DFT results

[CHGNet 0.3.0 (machine-learned potential)] BeSiZr (space group #194), +1.5% biaxial strain in the (10-10) plane (remark: without LO-TO splitting): highest zone-center phonon frequency = 502 cm⁻¹
[DFT-PBE] zinc blende lithium chloride: formation energy = -1.88 eV per atom [measured: LiCl (cubic, Fm-3m): formation enthalpy = -408.4 kJ/mol (298 K)]
[DFT-r2SCAN] BiO6Sc2Ti (space group #155) (remark: doubtful): density of states within about 0.2 eV of the Fermi level = 0.149 states/eV per atom, spin polarisation near the Fermi level = 95.16 %
[DFT-r2SCAN] L10 CoPt (space group P4/mmm): volume = 13.4 Å³ per atom [measured: volume = 13.34 Å³/atom (diffraction)]